Calculated properties

| Formula | Space group | Case | experiment | Theory | Remark | Result |
|---|---|---|---|---|---|---|
| Ta3NbN4O4 | Cm | - | - | MACE-MPA-0 (machine-learned potential) | - | formation energy -1.97 eV/atom |
| rock-salt LiCl | Fm-3m | Pt substituting for Li, 1 in 16 | - | DFT-LDA | - | net spin moment of the cell 1 μB; largest spin moment on one atom 0.638 μB |
| gamma-stannous fluoride | P41212 | - | SnF2 (monoclinic, C2/c): formation enthalpy = -649 kJ/mol, or -2.24 eV/atom | SevenNet-l3i5 (machine-learned potential) | - | formation energy -2.32 eV/atom |
| Zr2GeSiO8 | I-4 | tantalum on the zirconium site (site 1 of 2), 1 in every 4 substituted | - | DFT-LDA | doubtful: it includes the strain energy of another functional's geometry | substitution energy 3.38 eV |
| BaZrS3 | P3m1 | (11-20) surface, 6.7 Å film | - | DFT (PBEsol) | - | ionization energy 5.40 eV |
| ZrCrRu2(110) slab | P4/mmm | t_film = 8.9 Å | - | DFT (PBE) | - | density of states within about 0.2 eV of the Fermi level 1.242 states/eV per atom; spin polarisation near the Fermi level 39.47 %; largest spin moment on one atom 2.484 μB |
| H2MnO2 | - | two-dimensional structure | - | DFT (PBEsol) | - | lattice constant a 3.286 Å; height between the outermost atoms 4.059 Å |
| orthorhombic ruthenium diboride | - | - | volume = 8.97 Å³/atom (diffraction) | r2SCAN meta-GGA | - | volume 9.0 Å³/atom |
| Ru5Rh2(100) slab | C2/m | t_film = 13.2 Å | - | rev-vdW-DF2 | - | work function 5.04 eV |
| InGa3P4(11-20) slab | P3m1 | t_film = 7.9 Å | - | DFT (PBE) | - | electron affinity 3.77 eV |
| palladium thiophosphate (Pd3P2S8) | P-3m1 | two-dimensional structure, thickness of 2 layers | - | r2SCAN+D3(BJ) | - | cleavage energy 0.43 J/m2 |
| CdInAlO4(11-20) slab | R3m | t_film = 8.4 Å | - | RPBE | doubtful: it includes the strain energy of another functional's geometry | surface energy 0.56 J/m2 |
| boron nitride (BN) | P-6m2 | two-dimensional structure, thickness 1 layer | - | rev-vdW-DF2 | - | ionization energy 5.97 eV |
| BiTeI | P63mc | sheet, 1 layer | - | r2SCAN+D4 | doubtful | electron affinity 3.97 eV |
| zinc-blende SiGe | - | - | - | DFT-LDA | - | volume 20.6 Å³/atom |
| Sc2InN3 | C2/m | - | - | DFT (PBEsol) | - | calculated widest gap near the Fermi level 1.021 eV; calculated gap between filled and empty levels 1.021 eV |
| Bi2Sb2S3Te3 | Cm | - | - | HSE06 hybrid DFT | - | calculated smallest direct gap 0.339 eV |
| In2GaAsP2(010) slab | Cc | t_film = 12.3 Å | - | r2SCAN meta-GGA | - | electron affinity 4.00 eV |
| Fe3Co2Ni(010) slab | Cmmm | t_film = 17.5 Å | - | DFT (PBE) | - | net magnetic moment 2.08 μB/atom |
| In5NP2As2 | Cm | neutral vacancy on the indium sublattice (site 2 of 5), 30 atoms/cell | - | r2SCAN meta-GGA | - | mean outward shift of the defect site's first shell of neighbours 0.522 Å; largest shift of a host atom 0.818 Å |
| chalcopyrite ZnGeAs2 | I-42d | S substituting for As, 1 in 16 | - | DFT (PBE) | - | calculated gap between filled and empty levels 0.000 eV |
| NbWMo2S8 | Pm | - | - | PBE+D3(BJ) | - | volume 17.4 Å³/atom |
| Sb4Se5S | - | sheet | - | DFT (PBE) | - | ionization energy 5.43 eV |
| SnGe2SeTe2 | P3m1 | (11-20) surface, 4.2 Å film | - | DFT (PBEsol) | - | calculated band gap 0.59 eV |
| Co2NiSi6 | I4/mmm | (100) surface, 3.8 Å film | - | DFT (PBEsol) | doubtful: it includes the strain energy of another functional's geometry | surface energy 1.83 J/m2 |
| In4Te2SeS | Cm | two-dimensional structure, thickness 1 layer | - | r2SCAN+D3(BJ) | - | calculated band gap 1.41 eV |
| In2SeS | P-3m1 | two-dimensional structure, thickness of 3 layers | - | PBE+D3(BJ) | doubtful | ionization energy 5.85 eV |
| Ti2SiGe | Pmmm | gallium on the silicon site, with 25% gallium | - | LDA (VWN) | - | density of states within about 0.4 eV of the Fermi level 0.623 states/eV per atom |
| TiTaSi2 | Immm | - | - | DFT (PBE) | - | density of states within about 0.2 eV of the Fermi level 0.477 states/eV per atom; mean Fermi velocity 5.523 10⁵ m/s |
| InAlCO(11-20) slab | P3m1 | t_film = 6.8 Å | - | DFT (PBEsol) | - | surface energy 1.18 J/m2 |
| MgZnSSe(11-20) slab | P3m1 | t_film = 8.1 Å | - | PBE0@PBE | - | calculated smallest direct gap 4.303 eV |
| rock-salt CdS | Fm-3m | (110) surface, 5.7 Å film | CdS (P63mc): work function = 5.01 eV | DFT-LDA | - | work function 4.91 eV |